Simulation summary

[hybrid DFT (HSE06)] hexagonal Au₂Nb (space group P6/mmm, #191): atomic volume = 17.1 Å³ per atom; vs measured: volume = 16.69 Å³/atom (diffraction)
[DFT (r2SCAN)] rhombohedral WTa₂B₆ (space group R3̄m, #166): atomic volume = 9.0 Å³ per atom
[hybrid DFT (HSE06)] orthorhombic IrHf₂Si₂ (space group Immm, #71): min. optical phonon freq. at Γ (imag. as negative) = 117.0 1/cm
[hybrid DFT (HSE06)] Mg2Zn3S3Te2 (space group R3m), +2% uniaxial strain along [1-100]: calculated min. direct gap = 1.485 eV, elastic strain energy = 2.068 meV/atom, σ_uniaxial (tensile > 0) = 1.351 GPa
[WC] B2 MgAu (space group Pm3̄m, #221), +2.25% biaxial strain in the (001) plane: min. optical phonon freq. at Γ (imag. as negative) = 204.3 1/cm
[hybrid DFT (HSE06)] tetragonal Au₂LiSbS₄ (space group I4̄, #82): calculated min. direct gap = 0.965 eV, m_h* (harmonic average over directions) = 0.510 m₀
[HSE06+BSE] Sr2Mg2SeS3 (space group Pmm2): refractive index at λ = 589 nm from the Bethe–Salpeter equation = 2.458
[PET-MAD-S 1.6 (machine-learned potential)] tetragonal CrV₇ (space group I4/mmm, #139), +1.5% biaxial strain in the (001) plane: elastic strain energy = 4.011 meV/atom, average in-plane stress (σ_xx + σ_yy)/2 (tensile > 0) = 3.212 GPa
[DFT (r2SCAN)] tetragonal AlZn₂RbS₄ (space group I4̄2m, #121): static dielectric constant = 9.9
[DFT (LDA)] tetragonal HfCs₂Br₄I₂ (space group I4/mmm, #139) (remark: doubtful: it includes the strain energy of another functional's geometry): heat of formation = -1.83 eV per atom
[TM] hexagonal Ti₆GeSi₂ (space group P6̄2m, #189): heat of formation = -0.76 eV per atom
[hybrid DFT (HSE06)] L12 Rh₃Nb, +1.5% biaxial strain in the (110) plane: min. optical phonon freq. at Γ (imag. as negative) = 126.1 1/cm
[MACE-MPA-0 (machine-learned potential)] hexagonal Zn₄YAg (space group P6/mmm, #191) (remark: without LO-TO splitting): highest-frequency Γ mode without LO–TO splitting = 166 1/cm
[DFT-PBEsol] NaTlSSe (space group I212121): heat of formation = -0.54 eV per atom
[DFT (LDA)] triclinic Sc₂Y₅LaO₁₂ (space group P1, #1): calculated electronic band gap = 4.27 eV
[r2SCAN+SOC] orthorhombic Pd₂Co₂Sr₃BaN₂ (space group Fmmm, #69), +1% biaxial strain in the (010) plane: atomic volume = 21.2 Å³ per atom